Within WC, SrLaCuO₄ (Fmm2) is found to have a theoretical band gap of 0.00 eV.
Within DFT-PBE, FeCo₃ (Pm3̄m) (remark: doubtful) is found to have a mean Fermi velocity ⟨vF⟩ of 3.037 10⁵ m/s.
rubidium hexafluoronickelate(IV) (Rb₂NiF₆) (Fm3̄m) was studied in DFT-PBEsol, where its ρ equals 3.854 g/cm³, its mean nearest-neighbour distance equals 2.056 Å, its unit-cell parameter a equals 8.397 Å and its average Rb-site bond length (12 nearest neighbors) equals 2.985 Å. Measurements on it find a = 8.462 Å (diffraction).
Within HSE06@PBE, Mg₃ZnO₄ (Cmmm) (biaxial ε∥ = -1%, (001) plane) is found to have a theoretical lowest direct band-gap energy E_dir of 5.472 eV.
Within DFT-PBE, Hf2Ta5N7 (C2/m) is found to have a formation energy per atom of -1.07 eV per atom.
Within DFT-PBE, HfO2 (P42/nmc) is found to have a unit-cell parameter a of 3.603 Å, a c of 5.240 Å, a ρ of 10.28 g/cm³ and a mean nearest-neighbour distance of 2.074 Å. In experiments on HfO2 (phase not stated), the density is 10.108 g/cm³ (X-ray diffraction).
Within PBE+D3(BJ), HfSSe (P2₁/m) (+1.6% axial strain along [001] at fixed cross-section) is found to have a frequency of the lowest Γ-point optical mode (negative values denote imaginary frequencies) of 56.39 cm^-1.
Within HSE06@PBE, a sheet of Ge₄SSeTe₂ (in-plane εxx = εyy = +1.6%) is found to have an ionization energy of 4.79 eV.
molybdenum monoarsenide (MoAs) (I4₁md) was studied in DFT-PBEsol, where its average DOS within approximately ±0.2 eV of the Fermi level equals 0.705 states/eV per atom and its mean Fermi velocity ⟨vF⟩ equals 3.414 10⁵ m/s.
MgZn₃O₄ (Pmm2) (+1.6% [100] uniaxial strain) was studied in DFT-PBE, where its volume equals 12.3 Å³/atom.
Within DFT (LDA), rutile germanium dioxide (P4₂/mnm) is found to have a volume of 9.2 Å³/atom. Experimentally, it has a volume of 9.26 Å³/atom (diffraction).
NiFe (P4mm) (optimized from a Cmm2 structure) was studied in DFT-PBE, where its magnetic moment equals 1.59 μ_B/atom. Experiment gives Fe0.5Ni0.5 (alloy, Fm-3m) a saturation moment per atom of 1.65 μB (magnetisation).
Na₆GeS (P6̄m2) (pressurized to 1 GPa) was studied in DFT-PBEsol, where its volume change equals -4.440 %.
Within DFT-PBE, Au₃Ag₃Sn₂ (Amm2) (biaxial ε∥ = -3.6%, (001) plane) is found to have a longest Au–neighbour distance in the first coordination sphere of 3.209 Å and a strain perpendicular to the (001) plane of 5.950 %.
Pb₃SSeTe (Imm2) was studied in PET-OMat-S (machine-learned potential), where its volume equals 30.9 Å³/atom.
Zr₄Ru₂N (Fd3̄m) (pressurized to 4 GPa) was studied in PET-OMat-S+D3(BJ) (machine-learned potential), where its volume equals 16.1 Å³/atom.
In₈P₅As₃ (Pm) was studied in DFT (r2SCAN), where its average electron effective mass equals 0.04 mₑ.
Within DFT (LDA), MnGeO₄ (Cmmm) (at the lattice parameters of MnSnO₄) is found to have a magnetic moment of 0.50 μ_B/atom.
SnWO₅ (Pm) (biaxial ε∥ = +0.8%, (001) plane) was studied in DFT (r2SCAN) (remark: doubtful), where its average electron effective mass equals 0.66 mₑ.
Within DFT-PBEsol, BaTiNi₂Sb₂ (R3m) (+2% [0001] uniaxial strain) is found to have an average DOS within approximately ±0.2 eV of the Fermi level of 0.493 states/eV per atom, a total energy per atom referenced to zero strain of 2.293 meV per atom and a σ (uniaxial, tension positive) of 1.462 GPa.
Within MACE-MPA-0 (machine-learned potential), CuZn₄O₅ (R3m) is found to have a B0 of 126 GPa.
wurtzite CuCl (P63mc) was studied in GFN1-xTB (tight binding), where its B0 equals 59 GPa. Experimentally, CuCl (sphalerite, F-43m) has a bulk modulus of 39.3 GPa.
Within DFT-PBE, Sr2ScTaO6 (Amm2) is found to have a volume of 13.7 Å³/atom.
Within SevenNet-l3i5 (machine-learned potential), Pb₂GeSn (P3m1) is found to have a frequency of the lowest Γ-point optical mode (negative values denote imaginary frequencies) of 16.15 cm^-1.
Within rev-vdW-DF2, WMoP2Br2 (P-6m2) (at 1 GPa) is found to have a unit-cell parameter a of 3.211 Å, a c of 12.33 Å, a ρ of 7.565 g/cm³, a mean nearest-neighbour distance of 2.547 Å, a distance from phosphorus to the closest atom in its first coordination shell of 2.454 Å and a longest P–neighbour distance in the first coordination sphere of 2.454 Å.
LiPd₂Cd (Fm3̄m) was studied in PET-MAD-S 1.6 (machine-learned potential) (remark: without LO-TO splitting), where its maximum zone-center phonon frequency (no LO-TO splitting) equals 328 cm^-1.
Within DFT-PBE, niobium pentoxide (Nb₂O₅) (P2/m) (remark: doubtful: it includes the strain energy of another functional's geometry) is found to have a formation energy per atom of -2.65 eV per atom. Experiment gives it a formation enthalpy of -454 kcal/mol (high-temperature form, 298 K).
Cu3Au-type Pt₃Zn was studied in DFT-PBEsol, where its average DOS within approximately ±0.2 eV of the Fermi level equals 0.896 states/eV per atom, its Voigt–Reuss–Hill shear modulus equals 82.75 GPa, its VRH Young's modulus equals 223.4 GPa, its elastic constant C11 equals 317.7 GPa, its elastic constant C12 equals 212.8 GPa and its elastic constant C44 equals 112.3 GPa.
VAlO3 (R-3) was studied in DFT (r2SCAN), where its magnetic moment equals 0.40 μ_B/atom.
Within DFT-PBE, MoCd₃ (Pm3̄m) is found to have an elastic constant C44 of 64.72 GPa, a Poisson's ratio (Voigt–Reuss–Hill average) of 0.306, a longitudinal wave velocity of the polycrystalline aggregate of 4.194 km/s, a transverse sound velocity vt of the polycrystalline aggregate of 2.218 km/s and a Debye temperature (elastic) of 275.7 K.
alpha-silicon nitride (P31c) (biaxial ε∥ = +1%, (0001) plane) was studied in GFN1-xTB (tight binding), where its average electron effective mass equals 0.85 mₑ. Experimentally, Si3N4 (amorphous) has an electron mass of 0.5 m_e (film, approximate value).
Within DFT-PBEsol, Ir₂Pd₃ (Immm) is found to have a theoretical band gap of 0.00 eV.